Formula	Symmetry	Case	Method	Remark	Result	measured
wurtzite gallium(III) arsenide	P63mc	(0001) biaxial strain, ε = +1.2%	Tersoff (force field)	-	volume 22.9 Å³ per atom	unstrained GaAs (F-43m): volume = 22.59 Å³/atom (diffraction)
NbZrHf4N6	P3m1	(0001) biaxial strain, ε = -1.5%	r2SCAN	doubtful	E(ε) − E(0) 8.010 meV atom⁻¹	-